Cd3Ru2Y [P6/mmm], at 20 GPa by r2SCAN → atomic volume 17.5 Å^3/atom
Ir2FeHf3 [P4/mmm] by PET-OMat-S (machine-learned potential) → atomic volume 17.0 Å^3/atom
Hf3Ba4Te10 [I4/mmm] by PET-MAD-S 1.6 (machine-learned potential) → atomic volume 36.6 Å^3/atom
GaCoU [P-62m] by MACE-MPA-0 (machine-learned potential) → atomic volume 16.7 Å^3/atom
Mo3Ti [Immm] by HSE06 → atomic volume 15.4 Å^3/atom
W5MoNb [Cm] by r2SCAN → atomic volume 16.2 Å^3/atom
Al5Cu2NiCoRu [Amm2], -3.6% uniaxial strain along [001] by PET-OMat-S (machine-learned potential) → atomic volume 12.5 Å^3/atom
CdHgTiSe4 [I-4] by r2SCAN → atomic volume 28.0 Å^3/atom
ordered LiIn0.5Ga0.5Se2 [I-42m] by LDA → atomic volume 22.4 Å^3/atom
AuVZr2 [P4/mmm] by r2SCAN → atomic volume 18.9 Å^3/atom
Cu2AuGeTe4 [Fmm2] by r2SCAN → atomic volume 27.4 Å^3/atom
HBr phase III [Cmc21] by rev-vdW-DF2 → atomic volume 22.3 Å^3/atom; vs experimental value: volume = 23.36 Å³/atom (diffraction)
MgHF [Pmn21] by PBEsol → atomic volume 10.6 Å^3/atom
Al3Ga4As7 [R3], at 2 GPa by r2SCAN → atomic volume 22.2 Å^3/atom
TaSe2 [R-3m], -1.6% biaxial strain in the (0001) plane by r2SCAN+D3(BJ) → atomic volume 21.9 Å^3/atom; vs experimental value: unstrained TaSe2 (P63/mmc): volume = 21.58 Å³/atom (diffraction)
Ni5Pt6Co [Immm] by EAM (force field) → atomic volume 12.7 Å^3/atom
Pt5Y2P2 [P4/mmm] by PET-OMat-S (machine-learned potential) → atomic volume 17.1 Å^3/atom
AlScY2O6 [R-3], +0.8% uniaxial strain along [0001] by SevenNet-l3i5 (machine-learned potential) → atomic volume 11.8 Å^3/atom
VW3S4Te4 [P3m1] by r2SCAN+rVV10 → atomic volume 21.5 Å^3/atom
C6H15N3O7 [P21] by r2SCAN+D3(BJ) → atomic volume 8.4 Å^3/atom; vs experimental value: volume = 8.63 Å³/atom (98 K, diffraction)
C10H4N2S2 [P21/c], +1% biaxial strain in the (010) plane by rVV10 → atomic volume 12.3 Å^3/atom; vs experimental value: unstrained C10H4N2S2 (P21/c): volume = 12.86 Å³/atom (293 K, diffraction)
FeV7 [I4/mmm] by r2SCAN+rVV10 → atomic volume 12.6 Å^3/atom
SmNaTl2Cl6 [Fm-3m] by PET-OMat-S (machine-learned potential) → atomic volume 31.7 Å^3/atom
Ta2IrO6 [P-3m1] by SevenNet-l3i5 (machine-learned potential) → atomic volume 10.7 Å^3/atom
AlB2NSb2 [P3m1] by r2SCAN → atomic volume 15.8 Å^3/atom
NiAuSn8 [C222] by PBEsol → atomic volume 23.5 Å^3/atom
rock-salt ZnS by PET-OMat-S (machine-learned potential) → atomic volume 16.7 Å^3/atom; vs experimental value: ZnS (16-layer polytype, P63mc): volume = 19.78 Å³/atom (diffraction)
Ar [R-3m] by r2SCAN+D3(BJ) (remark: doubtful: two programs disagree under rVV10) → atomic volume 37.1 Å^3/atom
ordered Hf0.75Zr0.25PdGe [Pm], +1% biaxial strain in the (001) plane by PBE0 → atomic volume 17.1 Å^3/atom
TlNO2 [P3121], +2.4% biaxial strain in the (0001) plane by r2SCAN → atomic volume 16.8 Å^3/atom
NiAs-type SnAu, -0.75% uniaxial strain along [0001] by PBEsol → atomic volume 22.4 Å^3/atom; vs experimental value: unstrained SnAu (P63/mmc): volume = 22.35 Å³/atom (diffraction)
CO2 [Pbcn], at 2 GPa by r2SCAN+D3(BJ)-ATM+SOC → atomic volume 12.4 Å^3/atom; vs experimental value: CO2 (Pa-3) at ambient pressure: volume = 14.82 Å³/atom (150 K, diffraction)